DFT results

formula	symmetry	case	measured	functional	remark	volume [Å³/atom]
orthorhombic Ti1 W3	Immm	-	-	SevenNet-l3i5 (machine-learned potential)	-	16
monoclinic Ag10 In1 Sn1	C2/m	-	-	PET-OMat-S (machine-learned potential)	-	19
K2HfCl2I4	C2/m	-	-	PET-OMat-S+D3(BJ) (machine-learned potential)	-	36
rhombohedral Hf3 S1	R-3c	-	-	PET-OMat-S (machine-learned potential)	-	21
tetragonal Al1 Ru3 Ti2	P4/mmm	(001) plane strained biaxially by +3.6%	-	r2SCAN+SOC	-	15
trigonal Se1 Sn1	P3m1	(0001) plane strained biaxially by -1.2%	unstrained Se1 Sn1 (Fm-3m): volume 27.27 Å³/atom (diffraction)	r2SCAN+rVV10	-	30
cubic Al1 Ba1 Nb1 O6 Sr1	F-43m	-	-	OFR2	-	12
InGa3Al4Sb8	R3m	-	-	MACE-MPA-0 (machine-learned potential)	-	31
tetragonal Al1 In1 La1 Sr1	P4mm	-	-	optB88-vdW	-	30
monoclinic Pd1 Pt1 Zn10	C2/m	-	-	HSE06	-	14
Ag3SeF2	Immm	-	-	HISS	doubtful: it relaxed to a cell whose proportions differ from the given one's by over 8%	17
trigonal In2 N6 Sc3 Y1	P3m1	(10-10) plane strained biaxially by +1.5%	-	r2SCAN	-	13
w-BN	P63mc	-3% uniaxial strain along [11-20]	unstrained BN (F-43m): volume 5.91 Å³/atom (diffraction)	rSCAN	-	6
cubic Co4 Ga1 Ti1	F-43m	-	-	r2SCAN	doubtful	12
Cs2Ag2SiC3	Pmm2	-	-	PBEsol	-	33
rhombohedral Bi1 Lu2 O6 Sb1	R3	-	-	PBEsol	-	15
Co2RuAl3	P4/mmm	-	-	MACE-MPA-0 (machine-learned potential)	-	12
monoclinic K1 Li1 S2 Sn1	C2/m	at 1 GPa	-	r2SCAN	-	25
Co2AlSi2	P-3m1	+2% biaxial strain in the (0001) plane	-	PET-OMat-S (machine-learned potential)	-	13
rhombohedral Cd3 Hg2 S1 Se4	R3m	-	-	r2SCAN	-	28
CdZn4S2Te3	R3m	+0.8% biaxial strain in the (10-10) plane	-	r2SCAN	-	26
trigonal Co1 Ir2	P-3m1	-	-	SevenNet-l3i5 (machine-learned potential)	-	14
rhombohedral Mg3 N2	R-3c	-	-	LDA	-	12
trigonal Fe2 O9 Pb1 Sr3	P-3m1	-	-	PET-OMat-S (machine-learned potential)	-	13